First-principles data

Crystal & Space group & System & Functional & Result & measured \\
\hline
LaSc$_2$In$_3$Te$_6$ & Cm, no. 8 & - & DFT-r2SCAN & density 5.513 g/cm³; mean distance to the nearest neighbour 3.068 Å; lattice constant a 7.553 Å; lattice constant b 13.06 Å; lattice constant c 8.560 Å; β of the conventional cell 107.3 ° & - \\
LiMoOsAl & F$\bar{4}$3m, no. 216 & under biaxial strain of -2.4% in the (001) plane & DFT-r2SCAN & density 9.853 g/cm³; mean distance to the nearest neighbour 2.599 Å; shortest distance from Li to its first shell of neighbours 2.599 Å; longest distance from Li to its first shell of neighbours 2.599 Å; strain normal to the (001) plane 2.866 % & - \\
ZrTi2S2Se4 & C2 & - & rVV10 & density 4.586 g/cm³; mean distance to the nearest neighbour 2.531 Å; lattice constant a 6.270 Å; lattice constant b 10.88 Å; lattice constant c 6.019 Å; β of the conventional cell 91.01 ° & - \\
K$_6$AgAuO$_2$ & P$\bar{6}$m2, no. 187 & - & DFT-HSE06 & density 2.777 g/cm³; mean distance to the nearest neighbour 2.803 Å; lattice constant a 7.601 Å; lattice constant c 6.830 Å; mean distance from the K site to its 2 nearest neighbours 2.551 Å & - \\
K$_2$TaRuO$_6$ & Fm$\bar{3}$m, no. 225 & - & DFT-r2SCAN & density 6.196 g/cm³; mean distance to the nearest neighbour 2.123 Å; lattice constant a 7.879 Å; mean distance from the Ta site to its 6 nearest neighbours 1.985 Å & - \\
SiGe5 & P63mc & - & DFT-r2SCAN & density 4.858 g/cm³; mean distance to the nearest neighbour 2.428 Å; lattice constant a 3.964 Å; lattice constant c 19.65 Å; mean distance from the Si site to its 4 nearest neighbours 2.419 Å & - \\
Sr$_2$PtRh$_3$ & R$\bar{3}$m, no. 166 & - & DFT-r2SCAN & density 9.820 g/cm³; mean distance to the nearest neighbour 2.880 Å; lattice constant a 5.439 Å; lattice constant c 13.45 Å; mean distance from the Rh site to its 6 nearest neighbours 2.725 Å & - \\
Sc$_2$Ir$_3$Ga & R$\bar{3}$m, no. 166 & - & DFT-r2SCAN & density 12.40 g/cm³; mean distance to the nearest neighbour 2.619 Å; lattice constant a 5.407 Å; lattice constant c 11.68 Å; mean distance from the Sc site to its 16 nearest neighbours 3.083 Å & - \\
ZnPb3S2Se2 & Pmm2 & - & DFT-r2SCAN & density 7.152 g/cm³; mean distance to the nearest neighbour 2.788 Å; lattice constant a 4.103 Å; lattice constant b 5.937 Å; lattice constant c 8.665 Å; mean distance from the Zn site to its 6 nearest neighbours 2.901 Å & - \\
KAuSi$_2$ & P4/mmm, no. 123 & - & DFT-HSE06 & density 2.838 g/cm³; mean distance to the nearest neighbour 2.538 Å; lattice constant a 5.049 Å; lattice constant c 6.709 Å; mean distance from the Si site to its first shell of neighbours 2.055 Å & - \\
Ti$_2$Au & I4/mmm, no. 139 & - & DFT-PBEsol & density 9.799 g/cm³; mean distance to the nearest neighbour 2.799 Å; lattice constant a 2.985 Å; lattice constant c 11.14 Å; mean distance from the Au site to its 8 nearest neighbours 2.822 Å & - \\
Al$_2$Co & P4/mmm, no. 123 & - & DFT-r2SCAN & density 4.274 g/cm³; mean distance to the nearest neighbour 2.429 Å; lattice constant a 4.086 Å; lattice constant c 2.628 Å; mean distance from the Co site to its 10 nearest neighbours 2.469 Å & - \\
CaCu & Cmcm, no. 63 & - & DFT-r2SCAN & density 3.651 g/cm³; mean distance to the nearest neighbour 2.716 Å; lattice constant a 4.141 Å; lattice constant b 10.74 Å; lattice constant c 4.241 Å; mean distance from the Cu site to its 9 nearest neighbours 2.943 Å & CaCu (α, Pnma): density = 3.52 g/cm³ (X-ray diffraction) \\
Ti$_4$CN$_3$ & Pmmm, no. 47 & - & DFT-r2SCAN & density 5.292 g/cm³; mean distance to the nearest neighbour 2.118 Å; lattice constant a 3.007 Å; lattice constant b 4.253 Å; lattice constant c 6.025 Å; mean distance from the Ti site to its 6 nearest neighbours 2.128 Å & - \\
BaMg2Cu2 & I4/mmm & - & DFT-r2SCAN & density 4.405 g/cm³; mean distance to the nearest neighbour 2.845 Å; lattice constant a 4.404 Å; lattice constant c 12.17 Å; mean distance from the Ba site to its 16 nearest neighbours 3.567 Å & - \\
SnGe$_3$O$_4$ & R3, no. 146 & - & DFT-HSE06 & density 5.391 g/cm³; mean distance to the nearest neighbour 1.963 Å; lattice constant a 7.103 Å; lattice constant c 8.472 Å; mean distance from Sn to its 3 nearest neighbours 2.228 Å; mean distance from Ge to its 3 nearest neighbours 1.940 Å & - \\
FeMn$_2$CoAl$_2$ & I4/mmm, no. 139 & - & DFT-r2SCAN & density 5.976 g/cm³; mean distance to the nearest neighbour 2.516 Å; lattice constant a 4.153 Å; lattice constant c 17.96 Å; mean distance from Co to its 8 nearest neighbours 2.530 Å; mean distance from Mn to its 8 nearest neighbours 2.577 Å & - \\
LiN$_3$ & C2/m, no. 12 & - & DFT-PBEsol & density 1.911 g/cm³; mean distance to the nearest neighbour 1.431 Å; mean distance from Li to its 6 nearest neighbours 2.230 Å & density = 1.83 g/cm³ (298 K) \\
Sn$_2$CP$_4$ & Aea2, no. 41 & - & DFT-r2SCAN & density 3.426 g/cm³; mean distance to the nearest neighbour 2.157 Å; lattice constant a 6.858 Å; lattice constant b 16.21 Å; lattice constant c 6.512 Å; mean distance from the P site to its first shell of neighbours 2.325 Å & - \\
Li2TlAsCl6 & R-3 & - & DFT-r2SCAN & density 3.139 g/cm³; mean distance to the nearest neighbour 2.581 Å; lattice constant a 6.378 Å; lattice constant c 22.79 Å; mean distance from the Cl site to its 3 nearest neighbours 2.550 Å & - \\
CdBe$_3$STe$_3$ & R3m, no. 160 & - & DFT-r2SCAN & density 4.951 g/cm³; mean distance to the nearest neighbour 2.350 Å; lattice constant a 8.032 Å; lattice constant c 9.984 Å; mean distance from the Be site to its 4 nearest neighbours 2.417 Å & - \\
tetragonal LaVO$_4$ & - & - & DFT-r2SCAN & density 4.623 g/cm³; mean distance to the nearest neighbour 1.841 Å; lattice constant a 7.462 Å; lattice constant c 6.550 Å; mean distance from La to its 8 nearest neighbours 2.511 Å & a = 7.457, c = 6.548 Å (powder) \\
SbTe$_2$ & C2/m, no. 12 & - & r²SCAN+D3(BJ) & density 6.128 g/cm³; mean distance to the nearest neighbour 2.800 Å; lattice constant a 18.01 Å; lattice constant b 4.332 Å; lattice constant c 13.19 Å; β of the conventional cell 127.4 ° & - \\
YRuSi & P$\bar{6}$m2, no. 187 & - & DFT-r2SCAN & density 6.156 g/cm³; mean distance to the nearest neighbour 2.602 Å; lattice constant a 4.057 Å; lattice constant c 4.126 Å; mean distance from the Si site to its 3 nearest neighbours 2.342 Å & - \\
Hf$_3$MnP$_4$ & P3m1, no. 156 & - & DFT-r2SCAN & density 9.061 g/cm³; mean distance to the nearest neighbour 2.484 Å; lattice constant a 3.622 Å; lattice constant c 11.52 Å; mean distance from the Mn site to its 6 nearest neighbours 2.352 Å & - \\
RbBrF & I4/mmm, no. 139 & - & DFT-HSE06 & density 3.696 g/cm³; mean distance to the nearest neighbour 2.542 Å; lattice constant a 4.088 Å; lattice constant c 19.83 Å; mean distance from the Br site to its 2 nearest neighbours 2.427 Å & - \\
Mg4AuGa & I422 & - & DFT-r2SCAN & density 5.037 g/cm³; mean distance to the nearest neighbour 2.791 Å; lattice constant a 6.640 Å; lattice constant c 5.442 Å; mean distance from the Au site to its 10 nearest neighbours 2.805 Å & - \\
NiTaP$_2$ & P6$_3$/mmc, no. 194 & - & DFT-r2SCAN & density 8.970 g/cm³; mean distance to the nearest neighbour 2.355 Å; lattice constant a 3.368 Å; lattice constant c 11.36 Å; mean distance from the Ta site to its 8 nearest neighbours 2.608 Å & - \\
Co$_2$HfGa & P4/mmm, no. 123 & - & DFT-r2SCAN & density 11.35 g/cm³; mean distance to the nearest neighbour 2.604 Å; mean distance from Ga to its 8 nearest neighbours 2.604 Å; mean distance from Hf to its 8 nearest neighbours 2.604 Å & - \\
BaHfPb2O6 & P4mm & - & DFT-HSE06 & density 9.189 g/cm³; mean distance to the nearest neighbour 2.209 Å; lattice constant a 4.194 Å; lattice constant c 8.487 Å; mean distance from the Hf site to its first shell of neighbours 2.009 Å & - \\
Rh$_2$Cd$_3$In & Fmmm, no. 69 & - & DFT-r2SCAN & density 8.766 g/cm³; mean distance to the nearest neighbour 2.720 Å; lattice constant a 6.030 Å; lattice constant b 8.989 Å; lattice constant c 9.197 Å; mean distance from In to its 4 nearest neighbours 2.706 Å & - \\
LaYGaIn & F$\bar{4}$3m, no. 216 & - & DFT-r2SCAN & density 6.379 g/cm³; mean distance to the nearest neighbour 3.267 Å; lattice constant a 7.544 Å; mean distance from the In site to its 8 nearest neighbours 3.267 Å & - \\